Computed values

4H-tin disulfide, pressurized to 3 GPa by r²SCAN+D3(BJ) => a-axis lattice constant 3.620 Å, lattice parameter c 11.25 Å, density ρ 4.754 g/cc, mean NN distance 2.550 Å, shortest bond length from Sn to its first coordination sphere 2.549 Å, longest center-to-vertex distance in the Sn coordination polyhedron 2.552 Å [measured: SnS2 (4-layer polytype, P63mc) at ambient pressure: a = 3.647, c = 11.811 Å; SnS2 (α) at ambient pressure: density 4.5 g/cm³]